DFT results

DFT (PBEsol) run on BaCaMg2P2H2 [#74] finished: volume = 19.0 Å³ per atom
r2SCAN+SOC run on TaNbVW [#216] finished: volume = 16.3 Å³ per atom
MACE-MPA-0 (machine-learned potential) run on MgRh2Al [Fm-3m] finished: volume = 14.3 Å³ per atom
r2SCAN+rVV10 run on NiB [#62] finished: volume = 7.9 Å³ per atom [experiment: NiB (Cmcm): volume = 8.02 Å³/atom (diffraction)]
PET-OMat-S (machine-learned potential) run on Zr2NiAsP [#194] finished: volume = 17.0 Å³ per atom
r2SCAN meta-GGA run on Sr2AlGeAs [#11] finished: volume = 29.8 Å³ per atom
PET-OMat-S (machine-learned potential) run on IrCo6Ni5 [#71] finished: volume = 11.2 Å³ per atom
vdW-DF3-opt2 run on SiSO [#24] finished: volume = 18.1 Å³ per atom
DFT (PBEsol) run on ordered Mo0.875W0.125N [#12] finished: volume = 9.8 Å³ per atom
DFT (PBEsol) run on RbMoTeO6 [#149] finished: volume = 16.9 Å³ per atom
r2SCAN+D3(BJ) run on In3GaAl2N6 [#5] finished: volume = 12.8 Å³ per atom
DFT (PBEsol) run on Mg8CuAuO10 [P4/m] finished: volume = 9.8 Å³ per atom